DFT results

Task: estimate the r2SCAN meta-GGA result for neutral interstitial Te in Mg4 S5 Te3 Zn4 (P3m1) (64-atom cell).
Answer: computed widest band gap in the vicinity of the Fermi level 0.783 eV and computed energy gap between occupied and unoccupied states 0.783 eV

Measurements on undoped ZnO (zinc blende, F-43m) find a band gap of 3.27 eV.
Q: What does HSE06 hybrid DFT give for Mn replacing Zn in zinc-blende ZnO (1 in 27) (remark: doubtful)?
A: The computed widest band gap in the vicinity of the Fermi level is 1.689 eV.

When undoped AgGaO2 (β, cristobalite structure, Pna21) is measured, the band gap is 2.18 eV.
Task: estimate the r2SCAN meta-GGA result for Se replacing O (3-fold site) in beta-AgGaO2 (1 in 16).
Answer: computed widest band gap in the vicinity of the Fermi level 0.234 eV and computed energy gap between occupied and unoccupied states 0.234 eV

Task: estimate the HSEsol result for As substituting for Sb in CsCaSbBr6 (P312) (16.7% As).
Answer: computed widest band gap in the vicinity of the Fermi level 3.795 eV and computed energy gap between occupied and unoccupied states 3.795 eV

Task: estimate the DSH result for Ac1 Fe1 H6 Na1 (P3m1).
Answer: computed widest band gap in the vicinity of the Fermi level 5.245 eV and computed energy gap between occupied and unoccupied states 5.245 eV

Task: estimate the HSE06 hybrid DFT result for neutral H at an interstitial site in Ag1 As1 Ge1 O5 (C2/c) (32-atom cell).
Answer: computed widest band gap in the vicinity of the Fermi level 2.033 eV and computed energy gap between occupied and unoccupied states 0.000 eV

Q: What does HISS give for a neutral S-on-Se antisite defect in Cd2 S3 Se1 Zn2 (R3m) (32-atom cell)?
A: The computed widest band gap in the vicinity of the Fermi level is 2.700 eV and the computed energy gap between occupied and unoccupied states is 2.700 eV.

Task: estimate the DD-RSH-CAM result for O6 Pb1 Sr2 Ti1 (P21/c).
Answer: computed widest band gap in the vicinity of the Fermi level 4.238 eV and computed energy gap between occupied and unoccupied states 4.238 eV

Task: estimate the vdW-DF-C09 result for B1 C4 Cu1 N4 (P-43m).
Answer: computed widest band gap in the vicinity of the Fermi level 3.376 eV and computed energy gap between occupied and unoccupied states 3.376 eV

Task: estimate the HSE06 hybrid DFT result for neutral H at an interstitial site in Cd3 Pb4 Se1 Te6 (P-1) (28-atom cell).
Answer: computed widest band gap in the vicinity of the Fermi level 0.520 eV and computed energy gap between occupied and unoccupied states 0.000 eV

Task: estimate the HSE06 hybrid DFT result for the neutral As vacancy in As1 Na1 Ni1 O4 (P-1) (42-atom cell).
Answer: computed widest band gap in the vicinity of the Fermi level 2.227 eV, computed energy gap between occupied and unoccupied states 2.227 eV, net spin magnetic moment per cell 13 μ_B and highest spin moment of any atom 1.756 μ_B

Task: estimate the ωB97X result for La1 Na2 Se4 Y1 (P2/m).
Answer: computed widest band gap in the vicinity of the Fermi level 7.374 eV and computed energy gap between occupied and unoccupied states 7.374 eV

In the lab, undoped La1 O4 P1 (P21/c) shows a band gap of 8.7 eV.
Q: What does HISS give for neutral interstitial O in La1 O4 P1 (P6222) (36-atom cell)?
A: The computed widest band gap in the vicinity of the Fermi level is 7.702 eV and the computed energy gap between occupied and unoccupied states is 7.702 eV.

Task: estimate the DFT (PBEsol) result for Rb replacing Ba (12-fold site) in Ba3 Nb2 O9 Sr1 (P-3m1) (1 in 9).
Answer: computed widest band gap in the vicinity of the Fermi level 2.802 eV and computed energy gap between occupied and unoccupied states 0.000 eV

Q: What does M08-SO give for I replacing Se (next to 1 As and 1 Se) in As2 Se5 (Fdd2) (1 in 20) (remark: doubtful: a missing or small moment may come from starting with too little spin, or none)?
A: The computed widest band gap in the vicinity of the Fermi level is 1.045 eV, the computed energy gap between occupied and unoccupied states is 0.000 eV, the net spin magnetic moment per cell is 0.000 μ_B and the highest spin moment of any atom is 0.000 μ_B.

Q: What does TASK give for Li2 Ni1 O3 (C2/m)?
A: The computed widest band gap in the vicinity of the Fermi level is 1.492 eV and the computed energy gap between occupied and unoccupied states is 1.492 eV.

When undoped SnS2 (P-3m1) is measured, the band gap is 2.28 eV (single crystal, 300 K, indirect, XPS and IPES).
Q: What does DD-RSH-CAM give for Mn replacing Sn in berndtite (SnS2) (P-3m1) (1 in 9)?
A: The computed widest band gap in the vicinity of the Fermi level is 1.384 eV, the computed energy gap between occupied and unoccupied states is 1.384 eV, the net spin magnetic moment per cell is 3 μ_B and the highest spin moment of any atom is 4.077 μ_B.

In experiments on undoped Bi4 Li1 Nb3 O14 (C2/c), the band gap is 3.0 eV (UV-visible spectra).
Task: estimate the HSE06 hybrid DFT result for the neutral Bi vacancy (7-fold site) in Bi4 Li1 Nb3 O14 (C2/c) (44-atom cell).
Answer: computed widest band gap in the vicinity of the Fermi level 1.180 eV, computed energy gap between occupied and unoccupied states 1.180 eV, net spin magnetic moment per cell 1 μ_B and highest spin moment of any atom 0.217 μ_B

Q: What does TASK give for vanadium replacing Hf (next to 2 S and 4 Se) in a sheet of Hf2 S7 Se3 Zr3 (1 in 4) (remark: doubtful)?
A: The computed widest band gap in the vicinity of the Fermi level is 0.803 eV.

Task: estimate the HSE06 hybrid DFT result for the neutral P vacancy in Ga3 N1 P2 (I-4m2) (30-atom cell).
Answer: computed widest band gap in the vicinity of the Fermi level 0.876 eV and computed energy gap between occupied and unoccupied states 0.000 eV

Q: What does LDA+U give for C replacing N in Cl2 H8 Mn1 N4 (C2/m) (1 in 12) (remark: doubtful)?
A: The computed widest band gap in the vicinity of the Fermi level is 1.590 eV.

Q: What does HSE06 hybrid DFT give for O substituting for N in Ga7N3As4 (R3) (1 in 6)?
A: The computed widest band gap in the vicinity of the Fermi level is 0.735 eV and the computed energy gap between occupied and unoccupied states is 0.000 eV.

Q: What does DD-RSH-CAM give for neutral O at an interstitial site in Ge1 Si5 (P-6m2) (48-atom cell)?
A: The computed widest band gap in the vicinity of the Fermi level is 0.768 eV and the computed energy gap between occupied and unoccupied states is 0.768 eV.

Task: estimate the HSE06 hybrid DFT result for Ge1 Li2 O5 V1 (P4/nmm) (remark: doubtful).
Answer: computed widest band gap in the vicinity of the Fermi level 3.501 eV